1. CoPt$_{3}$ (space group Pm$\bar{3}$m): r²SCAN net magnetic moment μ 0.78 μB/atom; vs experiment: saturation moment per atom 0.61 μB
2. La2Ir3NiAs2P2 (space group P2), 2 + 2 superlattice: MACE-MPA-0 (machine-learned potential) B$_{0}$ 131 GPa